Task: estimate the HSEsol result for NbCuCo4 (F-43m).
Answer: magnetic moment per atom 1.1 μB/atom

Q: What does r2SCAN+rVV10 give for Mn1 Nb2 (I4/mcm)?
A: The N(E) within ~0.2 eV of E$_F$ is 1.030 states/eV per atom, the spin polarization near the Fermi level is -8.02 % and the maximum atom-resolved spin moment is 2.219 Bohr magnetons.

Q: What does r2SCAN+D3(BJ) give for LaH2I (R-3m) (+3% shear strain between [11-20] and [1-100])?
A: The mean nearest-neighbour distance is 2.597 Å, the minimum first-shell coordination distance d$_{min}$ of H is 2.361 Å and the maximum first-shell bond length around hydrogen is 2.806 Å.

Q: What does HISS+SOC give for rock salt beryllium oxide?
A: The atomic volume is 6 A^3/atom.
As measured, BeO (P63mc) has a volume of 6.90 Å³/atom (diffraction).

Q: What does r2SCAN+D3(BJ) give for Be2 Pb1 Te4 Zn1 (P3m1)?
A: The formation energy is -0.3 eV atom⁻¹.

Task: estimate the PBEsol result for Ag1 Au1 Pb4 (P4/mmm).
Answer: atomic volume 27 A^3/atom

Q: What does BEEF-vdW give for Cd3 Mg1 S3 Se1 (Amm2)?
A: The hole effective mass (harmonic mean over directions) is 0.357 m0 and the maximum zone-centre vibrational frequency of the computational cell is 292.6 1/cm.

Q: What does HISS+SOC give for ordered MgS$_{0.5}$Te$_{0.5}$ (R3m) (shear strain of +1.5% between the [1$\bar{1}$00] and [0001] directions)?
A: The computed bandgap is 2.4 eV.

Q: What does optPBE-vdW give for Si4 Sn3 (R$\bar{3}$m)?
A: The N(E) within ~0.4 eV of E$_F$ is 0.050 states/eV per atom.

Q: What does LDA give for TiNbGe (P4/nmm)?
A: The N(E) within ~0.2 eV of E$_F$ is 0.646 states/eV per atom.

Q: What does r2SCAN give for Mo1 Ru3 (Pmm2)?
A: The lattice parameter a is 2.746 Å, the unit cell dimension b is 4.331 Å, the c lattice constant is 4.706 Å, the volumetric mass density is 11.84 g/cm³ and the mean nearest-neighbour distance is 2.672 Å.

Q: What does PBEsol give for Al1 Zr1 (Cmcm) (at the lattice parameters of ZrSi)?
A: The min. optical phonon freq. at Γ (imag. as negative) is 136.7 1/cm.